Compound & Symmetry & Case & observed & Theory & Mean atomic volume [A^3/atom] \\
\hline
zinc-blende GaP & F-43m & - & volume 20.24 Å³/atom (diffraction) & DFT (PBE) & 20.9 \\
MnSeO$_4$ & Cmcm & ferromagnetic & MnSeO4 (Pnma): volume 13.39 Å³/atom (diffraction) & RPBE+U & 14.7 \\